Crystal; Symmetry; System; Theory; Remark; K_0 [GPa]; measured
B7N4P3; I-4m2; -; PET-MAD-S 1.6 (machine-learned potential); -; 248; -
hexagonal tin sulfide SnS; P-6m2, no. 187; -; DFT (PBEsol); -; 53; SnS (Pnma): bulk modulus 36.6 GPa (synchrotron powder XRD under pressure)
rhombohedral aluminum selenide Al3Se2; R-3m, no. 166; -; MACE-MPA-0 (machine-learned potential); -; 47; -
hexagonal intermetallic LiYbGa; P-6m2, no. 187; -; MACE-MPA-0 (machine-learned potential); -; 31; -
tetragonal intermetallic Ru4Ni5; I4/mmm, no. 139; on the lattice of Ru4Ir5; DFT (r2SCAN); -; 84; -
cubic intermetallic PuZn2; Fd-3m, no. 227; -; DFT-LDA; -; 92; -
FeCo6Pt7; C2/m; -; EAM (force field); -; 233; -
tetragonal cadmium sulfide CdS; I-4m2, no. 119; on the lattice of MnS; PET-OMat-S (machine-learned potential); doubtful; 100; unstrained CdS (greenockite, P63mc): bulk modulus 62.7 GPa (single crystal, 298 K, adiabatic)